Simulation summary

ordered Sn$_{0.5}$Ge$_{0.5}$O$_2$ (Pmmm), +4.5% [100] uniaxial strain by MACE-MPA-0 (machine-learned potential) => mean atomic volume 11 Å³/atom
Rb2IBrF2 (Cmcm) by PET-MAD-S 1.6 (machine-learned potential) => E$_{form}$ -2.1 eV atom⁻¹
ScInO$_2$ (P6$_3$/mmc) by MACE-MPA-0 (machine-learned potential) => lowest Γ-point phonon frequency excluding acoustic modes (imaginary reported as negative) -58.37 cm-1
zinc-blende Si$_{0.5}$Ge$_{0.5}$ by LDA => calculated energy band gap 0.4 eV; vs measured: Si0.5Ge0.5 (alloy, amorphous): optical gap 1.43 eV (film, hydrogenated a-Si,Ge:H, about 50 at.% Ge, magnetron sputtered, Tauc plot)
GaB3As3P (P3m1) by PET-OMAD-S (machine-learned potential) => lowest Γ-point phonon frequency excluding acoustic modes (imaginary reported as negative) 64.63 cm-1
AcF2I (P-3m1), -2.4% uniaxial strain along [1-100], other dimensions held by rVV10 (remark: without LO-TO splitting) => maximum zone-center phonon frequency (no LO-TO splitting) 347 cm-1
CuSeO$_3$ (P$\bar{1}$), 2 GPa by HSE06+D3(BJ) (remark: not the ground state) => mean atomic volume 13 Å³/atom; vs measured: CuSeO3 (P21/c) at ambient pressure: volume 13.36 Å³/atom (diffraction)
ordered LaGe$_{0.5}$Si$_{0.5}$ (Pmc2$_1$) by MACE-MPA-0 (machine-learned potential) => lowest Γ-point phonon frequency excluding acoustic modes (imaginary reported as negative) 71.45 cm-1